Calculated properties

1. cubic Laves phase LaAl2 (Fd-3m): MS2 volume 22 Å³/atom
2. pyrochlore neodymium zirconate: rVV10 volume 14 Å³/atom; vs experiment: volume = 13.86 Å³/atom (diffraction)
3. BiCuOSe (bismuth copper oxyselenide) (P4/nmm, no. 129): DFT (PBE) volume 18 Å³/atom
4. D022 niobium trialuminide: r2SCAN meta-GGA volume 16 Å³/atom
5. β-Ti$_{3}$Au (Pm-3n, no. 223): DFT (PBE) volume 17 Å³/atom; vs experiment: volume = 16.54 Å³/atom (diffraction)
6. Ho-211 (BaHo$_{2}$CuO$_{5}$): r²SCAN+D4 volume 13 Å³/atom; vs experiment: volume = 13.67 Å³/atom (diffraction)
7. tetragonal thallium monosulfide (I4/mcm, no. 140): DFT (PBE) volume 28 Å³/atom; vs experiment: volume = 25.76 Å³/atom (diffraction)
8. hexagonal MnPtGa (P63/mmc): PBE+D3 volume 15 Å³/atom; vs experiment: volume = 15.08 Å³/atom (diffraction)